Simulation summary

| crystal | symmetry | system | method | remark | result | measured |
|---|---|---|---|---|---|---|
| orthorhombic Bi<sub>2</sub>AlPbLi | Pmmm | +3.6% isotropic strain within the (001) plane | DFT (LDA) | - | volume per atom 30.8 A^3/atom | - |
| cubic aluminum arsenide | F-43m | same cell size and shape as AlP | DFT-PBE | - | mean clamped-ion dielectric constant 8.946; zero-frequency electronic refractive index (directional average) 2.991; birefringence (n<sub>e</sub> − n<sub>o</sub>) 0.000 | unstrained AlAs (F-43m): refractive index = 3.18 (near the band-gap wavelength); unstrained AlAs (sphalerite, F-43m): electronic permittivity = 8.16 (extrapolated to high frequency) |
| monoclinic SnGe<sub>3</sub>Si<sub>2</sub>N<sub>8</sub> | Pm | +2.25% [001]/[010] shear strain | DFT-PBEsol | doubtful | direction-averaged hole mass m<sub>h</sub> (harmonic mean) 1.789 m₀ | - |
| rhombohedral Pb<sub>4</sub>Sb<sub>2</sub>S<sub>5</sub>Te<sub>2</sub> | R-3m | under uniaxial strain of -2.4% in the [1-100] direction | rev-vdW-DF2 | - | calculated min. direct gap 0.211 eV | - |
| monoclinic NbHf<sub>5</sub>N<sub>6</sub> | C2/m | - | DFT (LDA) | - | electronic DOS in a window of about ±0.4 eV centered on the Fermi energy 0.284 states/eV per atom | - |
| orthorhombic dicobalt silicide | Pnma | antiferromagnetic order between adjacent (010) planes | DFT-PBE | - | volume per atom 10.6 A^3/atom | Co2Si (Pnma): volume = 10.89 Å³/atom (diffraction) |
| YGaN2 | P3m1 | - | DFT-PBE | - | volume per atom 15.1 A^3/atom | - |
| TeMoO<sub>6</sub> | - | ultrathin sheet | r2SCAN+SOC | doubtful | valence band maximum below the vacuum level 8.10 eV | - |